Crystal; Symmetry; System; Method; Result; measured
C6H7NO3; P21/m, No. 11; P = 6 GPa; r²SCAN+D3(BJ); calculated lowest direct bandgap 3.096 eV; -
ScB3N4; Cm, No. 8; -; rev-vdW-DF2; calculated lowest direct bandgap 0.250 eV; -
K2LaYO4; P2/m, No. 10; -; DFT (PBEsol); calculated lowest direct bandgap 3.513 eV; -
gallium(II) selenide (GaSe); Pnnm, No. 58; -; GW (G₀W₀@r²SCAN); "calculated lowest direct bandgap 2.314 eV; 50th-percentile optical transition energy 4.617 eV"; GaSe (phase not stated): smallest direct gap = 2.13 eV (single crystal, 10 K, direct, at zone centre, n=1 exciton energy plus binding energy, excitonic reflection spectrum)
TiPt2S3Se3; R3, No. 146; -; B1WC; calculated lowest direct bandgap 1.766 eV; -
SrPbO3; Imma; on the lattice of SrPtO3; HSE06 hybrid DFT; calculated lowest direct bandgap 1.926 eV; unstrained SrPbO3 (Pnma): band gap = 1.76 eV (optical)
Sr2ZnSb2; Cmc21, No. 36; -; HSE06 hybrid DFT; calculated lowest direct bandgap 1.148 eV; -
C2H9N4Te4P; Cc; -; DSH; calculated lowest direct bandgap 2.517 eV; -
BaZnO2; P3121; -2.4% biaxial strain in the (10-10) plane, other dimensions held; HSE06 hybrid DFT; "calculated lowest direct bandgap 4.182 eV; total energy per atom referenced to zero strain 13.67 meV per atom; half-trace of the in-plane stress tensor (compression negative) -5.402 GPa"; -
ordered Sn0.2Ge0.8Se0.6Te0.4; I4mm, No. 107; -; DFT-LDA; calculated lowest direct bandgap 0.408 eV; -
C4H4O2; P-1, No. 2; P = 1 GPa; MN15-L; calculated lowest direct bandgap 4.542 eV; -
Al8C2S7O; Cm; -0.75% biaxial strain in the (010) plane; HSE06 hybrid DFT; "calculated lowest direct bandgap 3.179 eV; total energy per atom referenced to zero strain 0.818 meV per atom; half-trace of the in-plane stress tensor (compression negative) -0.862 GPa"; -
SnTe; Pnma; +1% uniaxial strain along [010], other dimensions held; HSE06 hybrid DFT; calculated lowest direct bandgap 0.949 eV; unstrained SnTe (Fm-3m): band gap = 0.18 eV
Sn2TiSe5S; Cm, No. 8; -; HSEsol; calculated lowest direct bandgap 1.092 eV; -
silicon dioxide (SiO2); Ama2, No. 40; P = 16 GPa; r²SCAN0; calculated lowest direct bandgap 9.691 eV; SiO2 (P42/mnm) at ambient pressure: optical gap = 8.75 eV (single crystal, 290 K, optical absorption threshold)
ZrS2I2; P-1, No. 2; (001) plane strained biaxially by +1.5%, remaining dimensions unchanged; ωB97X; calculated lowest direct bandgap 6.867 eV; -
calcium orthoplumbate (Ca2PbO4); I4/mmm, No. 139; -; evGW0@r²SCAN; calculated lowest direct bandgap 3.326 eV; -
C14H24Ge2; C2/m, No. 12; P = 4 GPa; rVV10; calculated lowest direct bandgap 4.104 eV; -
Pb2HfSnO6; Fm-3m; -; QSGW; calculated lowest direct bandgap 4.464 eV; -
NaP3O8; C2/m, No. 12; -1% axial strain in the [001] direction; QSGW; calculated lowest direct bandgap 9.751 eV; -
PtZr3S6Se2; R-3m, No. 166; -; r2SCAN meta-GGA; calculated lowest direct bandgap 0.713 eV; -
MgZn2O3; P-3m1, No. 164; +0.8% biaxial strain parallel to (0001); DD-r²SCANH; calculated lowest direct bandgap 4.156 eV; MgZn2O3 (alloy, P63mc): band gap = 3.99 eV (film, optical transmission)
iodine trifluoride (IF3); P-1, No. 2; -; HSE06+D3; "calculated lowest direct bandgap 3.246 eV; directional harmonic mean hole mass ⟨1/mh*⟩⁻¹ 1.769 m_0"; -
Ti2PtNiSi2; R3m, No. 160; +2.4% axial strain in the [11-20] direction; SCAN+rVV10; calculated lowest direct bandgap 1.384 eV; -
tetragonal calcium titanium oxide; I4/mcm, No. 140; +2.4% axial strain in the [100] direction; r2SCAN meta-GGA; calculated lowest direct bandgap 2.680 eV; unstrained CaTiO3 (orthorhombic perovskite, Pnma): smallest direct gap = 3.5 eV (Gamma-Gamma, approximate)
ordered Pb2SnS1.5Se1.5; Cm, No. 8; -1.5% biaxial strain parallel to (100); MS-PBEl; calculated lowest direct bandgap 0.337 eV; -
ZrGe; F-43m; -; HSE12s; calculated lowest direct bandgap 0.499 eV; -
Pb3CdSe4; I4/mmm, No. 139; -; HSE06 hybrid DFT; "calculated lowest direct bandgap 0.733 eV; 50th-percentile optical transition energy 3.072 eV"; -
Cs2PdHg2Cl8; C2/m, No. 12; -; r2SCAN meta-GGA; calculated lowest direct bandgap 2.102 eV; -
C14H18Au2Cl4N2; C2/m, No. 12; -0.75% biaxial strain parallel to (001); rVV10; calculated lowest direct bandgap 1.100 eV; -
Ba3Sc2Bi4; C2/m; -; GW (G₀W₀@PBE); calculated lowest direct bandgap 1.143 eV; -
Sc6S2OSe6; Imm2, No. 44; -3.6% biaxial strain parallel to (001); r2SCAN meta-GGA; calculated lowest direct bandgap 2.563 eV; -